First-principles data

formula  symmetry  case  theory  remark  maximum zone-center phonon frequency (no LO-TO splitting) [cm-1]  observed
WCu₃Al₄  Cmmm, orthorhombic  -  PBEsol  without LO-TO splitting  343  -
ordered In₀.₅Ga₀.₅N  R3̄m, rhombohedral  lattice parameters set to ScGaN₂ values  PET-OMat-S (machine-learned potential)  without LO-TO splitting  599  -
PtPd₂  I4/mmm, tetragonal  -  r2SCAN  without LO-TO splitting  195  -
CsOsF₆  R3̄, rhombohedral  uniaxially strained by +1.5% along [11̄00]  PBEsol  without LO-TO splitting  662  -
Li3Ga  Fm-3m  -3.6% biaxial strain in the (110) plane  HSEsol  without LO-TO splitting  443  -
Nb2W5  R-3m  -0.5% biaxial strain in the (0001) plane  HSE06  doubtful: differences from other cells or methods may come from unequal k-meshes, smearings or other settings; without LO-TO splitting  252  -
NaFeS3  R-3  -  r2SCAN  without LO-TO splitting  424  -
β-Mg₂Si  -  -  WC  without LO-TO splitting  279  highest zone-centre phonon 266.9 cm⁻¹ (300 K, infrared-active TO mode)
MgScRh4  F-43m  -  PBEsol  without LO-TO splitting  333  -
AgCuZnSiSe₄  I4̄, tetragonal  -0.5% equibiaxial strain in (100)  HSE06  without LO-TO splitting  416  -
NaLi2V3O6  Cm  on the lattice of NaLi2Nb3O6  r2SCAN  without LO-TO splitting  641  -
chalcopyrite CdSiAs₂  I4̄2d, tetragonal  +2% (100) biaxial strain, out-of-plane dimension fixed  PET-MAD-S 1.6 (machine-learned potential)  without LO-TO splitting  365  -
BaLaCu₂Bi₂  P3̄m1, trigonal  -  HSE06  without LO-TO splitting  160  -
SrPb₂Bi  P4/mmm, tetragonal  +0.8% equibiaxial strain in (110)  HSE06  without LO-TO splitting  126  -
Mo₂O₂I₇Br  P1, triclinic  -  r2SCAN+rVV10  doubtful: this method may have relaxed the cell to another structure than the given one; without LO-TO splitting  841  -
GaAsS₄  I4̄, tetragonal  at a pressure of 3 GPa  PBEsol  without LO-TO splitting  404  -
AuAsO₂  P2₁/m, monoclinic  +1.6% (001) biaxial strain, out-of-plane dimension fixed  r2SCAN  doubtful: this method may have relaxed the cell to another structure than the given one; without LO-TO splitting  746  -
Ba₂Lu₂Ag₂SeS₅  Cm, monoclinic  -  MACE-MPA-0 (machine-learned potential)  without LO-TO splitting  262  -
ordered Ga₀.₅Al₀.₅N  R3̄m, rhombohedral  at a pressure of 3 GPa  r2SCAN  without LO-TO splitting  727  -
orthorhombic CuGeO₃  -  uniaxial [010] strain of -1.5%, laterally clamped  r2SCAN+D3(BJ)  not the ground state; without LO-TO splitting  870  unstrained CuGeO3 (orthorhombic, non-dimerized, Pmma): highest zone-centre phonon 890.9 cm⁻¹ (single crystal, inelastic neutron scattering)
CoNiGe4  R-3m  -  r2SCAN  without LO-TO splitting  246  -
post-perovskite MgGeO3  Cmcm  +0.75% uniaxial strain along [010]  PBEsol  without LO-TO splitting  725  unstrained MgGeO3 (R-3): highest zone-centre phonon 719 cm⁻¹ (powder, 293 K, Raman spectroscopy)
ZnTeO₄  P2/c, monoclinic  -  HSE06  without LO-TO splitting  813  -
hcp Al  P63/mmc  +3.6% shear strain between [1-100] and [0001]  LDA  without LO-TO splitting  321  -
CsRbLiInH6  P3m1  +0.8% biaxial strain in the (0001) plane  r2SCAN  without LO-TO splitting  1369  -
ScGaN2  P2/m  -  HSE06  without LO-TO splitting  729  -
BaAu₃Si  I4mm, tetragonal  -  SevenNet-l3i5 (machine-learned potential)  without LO-TO splitting  277  -
Si₃C  Imm2, orthorhombic  -3% equibiaxial strain in (001)  PBEsol  without LO-TO splitting  694  -
Ti₅Te  Cmmm, orthorhombic  -  SG4  without LO-TO splitting  273  -
NbPd₄  I4/m, tetragonal  -1.5% equibiaxial strain in (001)  PBEsol  without LO-TO splitting  208  -
Er₂BiS₂  I4/mmm, tetragonal  -  SevenNet-l3i5 (machine-learned potential)  doubtful: it relaxed to a cell whose proportions differ from the given one's by over 8%; without LO-TO splitting  308  -
LaAuIn5  P4/mmm  -  SevenNet-l3i5 (machine-learned potential)  without LO-TO splitting  112  -